Computed values

| Formula | Space group | System | Method | Remark | Volume [Å³/atom] | experiment |
|---|---|---|---|---|---|---|
| Sb₂Se₂Te | R3m, no. 160 | +1% biaxial strain in the (0001) plane | PBE+D3 | - | 29.0 | unstrained Sb2Se2Te (R3m): volume = 28.79 Å³/atom (diffraction) |
| Cs2SiSe3 | C2/m | - | GGA-PBEsol | - | 36.1 | - |
| InSb | Cmcm, no. 63 | - | SevenNet-0 (machine-learned potential) | doubtful | 30.0 | InSb (F-43m): volume = 33.98 Å³/atom (diffraction) |
| GaInN₄Sb₂ | R3m, no. 160 | - | GGA-PBE | - | 16.2 | - |
| Hf₅N₈Si | I4̄, no. 82 | - | PET-MAD-S 1.6 (machine-learned potential) | - | 12.8 | - |
| CoGe₂LaMn | I4̄m2, no. 119 | - | PET-OMat-S (machine-learned potential) | not the ground state | 18.0 | - |
| HfCoNiSi2 | I-4m2 | - | GGA-PBEsol | - | 13.1 | - |
| ordered Sn₀.₅Ge₀.₅ | Imm2, no. 44 | +2% biaxial strain in the (010) plane | r²SCAN | - | 29.6 | - |
| body-centered cubic Pt | - | - | GFN1-xTB (tight binding) | - | 17.2 | Pt (Fm-3m): volume = 15.08 Å³/atom (diffraction) |
| AgCl₂Cu | R3̄m, no. 166 | at 16 GPa | PET-OMat-S (machine-learned potential) | - | 15.6 | - |
| orthorhombic CrO₃Y | - | +3% biaxial strain in the (001) plane | GGA-PBEsol | not the ground state | 11.1 | - |
| NiFe | R-3m | +0.5% uniaxial strain along [0001] | MACE-MPA-0 (machine-learned potential) | - | 11.5 | unstrained NiFe (P4/mmm): volume = 11.49 Å³/atom (diffraction) |